Formula & Space group & System & Method & Remark & Result & experiment \\
\hline
TiCu2 & P63/mmc, #194 & - & PET-OMat-S (machine-learned potential) & - & bulk modulus K 123 GPa & - \\
Ag2PbMnCl6 & R-3, #148 & - & DFT-HSE06 & - & C44 8.82 GPa; largest atomic spin magnetic moment 4.634 μB; Poisson's ratio (Voigt–Reuss–Hill average) 0.385; longitudinal acoustic velocity (polycrystalline average) 3.176 km/s; isotropic aggregate VS 1.373 km/s; Debye temperature from elastic constants 154.6 K & - \\
Sc2Fe3Al & P63/mmc, #194 & Sc-site Y (Y_{Sc}), 1 of 12 replaced & DFT-PBEsol & - & ΔE_sub 0.64 eV & - \\
MoMn2Al & Fm-3m, #225 & neutral Mo vacancy (V_{Mo}), 32-atom simulation cell & PBEsol+DMFT & - & maximum dynamically screened moment of a d shell in the paramagnetic state 2.830 μB; maximum instantaneous local moment of a d shell 3.200 μB & - \\
Sr2Cu2ZnO2S2(100) surface & I4/mmm, #139 & 4.0 Å slab & DFT-PBEsol & - & calculated bandgap energy 0.20 eV & bulk Sr2Cu2ZnO2S2 (I4/mmm): band gap = 2.5 eV \\
Ru3GaAl2 & Cmmm, #65 & neutral Ru vacancy (V_{Ru}) (next to 6 Al and 2 Ga), 24-atom simulation cell & r²SCAN+SOC & - & electronic density of states near the Fermi level (within about 0.4 eV) 0.715 states/eV per atom & - \\
Ti2Nb2CN3 & P4/mmm, #123 & - & DFT-HSE06 & - & electronic density of states near the Fermi level (within about 0.2 eV) 0.346 states/eV per atom & - \\
L12 PtNi3 & Pm-3m, #221 & Ni-site Li (Li_{Ni}), 1 of 24 replaced & DFT-PBEsol & - & electronic density of states near the Fermi level (within about 0.4 eV) 1.459 states/eV per atom; spin polarisation in the vicinity of the Fermi level -48.55 %; M_tot per cell 17.91 μB; largest atomic spin magnetic moment 0.807 μB & - \\
Ba3Sr2Ca & Cmmm, #65 & - & DFT-r2SCAN & - & a 6.824 Å; unit-cell parameter b 20.34 Å; c-axis length 4.978 Å & - \\
Ag2HgGeS2Se2 & Fmm2, #42 & - & r²SCAN+SOC & doubtful: it includes the strain energy of another functional's geometry & heat of formation -0.28 eV/atom & - \\
alpha-VIr(100) surface & Cmmm, #65 & 11.5 Å slab & MS1 & - & electron work function 4.63 eV & - \\
RuRhGa2 & P4/mmm, #123 & - & DFT-r2SCAN & - & electronic density of states near the Fermi level (within about 0.4 eV) 0.385 states/eV per atom & - \\
Pt3Ni3Ge2Si4 & Pmm2, #25 & - & BEEF-vdW & - & electronic density of states near the Fermi level (within about 0.4 eV) 0.302 states/eV per atom & - \\
A15 Nb3Ge & Pm-3n, #223 & Ge-site vanadium, 1 of 8 replaced & rev-vdW-DF2 & - & electronic density of states near the Fermi level (within about 0.4 eV) 1.008 states/eV per atom & - \\
CrP(100) surface & I41md, #109 & 9.0 Å slab & DFT-r2SCAN & - & electronic density of states near the Fermi level (within about 0.2 eV) 0.578 states/eV per atom; spin polarisation in the vicinity of the Fermi level 20.59 %; largest atomic spin magnetic moment 3.405 μB & - \\
NiAu(001) surface & P4/nmm, #129 & 13.9 Å slab & r²SCAN+rVV10 & - & electronic density of states near the Fermi level (within about 0.2 eV) 0.727 states/eV per atom; spin polarisation in the vicinity of the Fermi level -57.24 %; largest atomic spin magnetic moment 0.773 μB & - \\
Cs3RbAu2Sb2 & Pm, #6 & Sb-site P (P_{Sb}) (site 2 of 2), 1 of 8 replaced & HSE03 & - & calculated maximum bandgap in the neighbourhood of the Fermi energy 1.411 eV; calculated occupied-unoccupied gap 1.411 eV & - \\
MgHf2Pd9 & P4/mmm, #123 & - & SCAN+rVV10 & - & electronic density of states near the Fermi level (within about 0.4 eV) 0.530 states/eV per atom & - \\
AlN & - & N-site Ge (Ge_{N}), 1 of 24 replaced & r²SCAN+rVV10 & - & M_tot per cell 1 μB; largest atomic spin magnetic moment 0.312 μB & - \\
K2NaIrH6 & Fm-3m, #225 & Ir-site Ti (Ti_{Ir}), 1 of 4 replaced & DFT-HSE06 & - & calculated occupied-unoccupied gap 2.706 eV; M_tot per cell 1 μB; largest atomic spin magnetic moment 0.858 μB & - \\
LiNbO3-type ZnGeO3 & - & Zn-site Zr (Zr_{Zn}), 1 of 8 replaced & DFT-HSE06 & - & calculated maximum bandgap in the neighbourhood of the Fermi energy 3.306 eV; calculated occupied-unoccupied gap 3.306 eV & - \\
CeSbTe & P4/nmm & (001) surface, 9.0 Å film & DFT-PBEsol & - & total magnetic moment per atom 0.20 μ_B/atom & - \\
InSbSnS(11-20) surface & R3m, #160 & 9.5 Å slab & r²SCAN+rVV10 & - & surface energy σ 0.38 J m-2 & - \\
BeGaSiN3 & Cc, #9 & - & DFT-r2SCAN & - & me* 0.37 m_e & - \\